formula & symmetry & system & functional & remark & result & observed \\
\hline
tungsten ditelluride & R3m, #160 & - & rVV10 & - & computed E_g 0.85 eV & WTe2 (1T', 6-layer polytype): band gap 0.06 eV (quantum spin Hall monolayer on bilayer graphene/6H-SiC, ARPES) \\
Ge3Si3N8 & R3 & -4.5% biaxial strain in the (0001) plane & PBE0@PBE & - & computed minimum direct band gap 5.724 eV & - \\
TiCuAl2 & P4/mmm & - & SevenNet-0 (machine-learned potential) & - & elastic stiffness c44 49.84 GPa; Poisson's ratio (Voigt–Reuss–Hill average) 0.353; isotropic aggregate V_P 6.126 km/s; transverse elastic wave velocity in the polycrystal 2.921 km/s; Debye temperature from elastic constants 397.8 K & - \\
YGe2TaO6 & Fm-3m, #225 & - & DFT-PBEsol & - & formation energy per atom -1.98 eV/atom & - \\
SnTiPb2O6 & I4/m, #87 & +1% isotropic strain within the (110) plane & DFT (LDA) & - & computed E_g 2.17 eV & - \\
NiZrSi4 & P2/c, #13 & - & DFT-r2SCAN & doubtful: it includes the strain energy of another functional's geometry & formation energy per atom -0.26 eV/atom & - \\
magnesium fluoride & P4_2/mnm, #136 & constrained to the MnF2 lattice & PET-OMat-S (machine-learned potential) & - & Hill shear modulus 28.43 GPa; VRH-averaged elastic modulus E 65.03 GPa; Poisson's ratio (Voigt–Reuss–Hill average) 0.143; isotropic aggregate V_P 5.230 km/s; transverse elastic wave velocity in the polycrystal 3.374 km/s; Debye temperature from elastic constants 459.6 K & unstrained MgF2 (rutile, P42/mnm): shear modulus 55.06 GPa (polycrystal, 298 K, ultrasonic pulse), longitudinal speed of sound 7.41 km/s (polycrystal, 298 K, ultrasonic pulse), transverse speed of sound 4.164 km/s (polycrystal, 298 K, ultrasonic pulse); unstrained MgF2 (tetragonal, P42/mnm): Young's modulus 138.5 GPa, Poisson's ratio 0.271, Debye temperature 535 K (single crystal) \\
ordered Mg0.5Hg0.5Te0.25Se0.75 & R3m, #160 & - & DFT-PBEsol & - & bulk modulus K 45 GPa & - \\
B2 AgMg & Pm-3m, #221 & - & optB88-vdW & - & formation energy per atom -0.27 eV/atom & formation enthalpy -36.9 kJ/mol (at 273 K, by solution calorimetry) \\
ScInGa2O6 & R3 & +2.25% biaxial strain in the (0001) plane & GW (G₀W₀@PBE) & - & computed minimum direct band gap 3.936 eV & - \\
HfTiO4 & Pmn21 & +3.38% shear strain between [001] and [010] & DFT-PBE & - & effective mass of electrons 1.13 mₑ & - \\
YRu2P2 & I4/mmm & +1% uniaxial strain along [001] & DFT-PBE & - & V/N 15.8 A^3/atom & - \\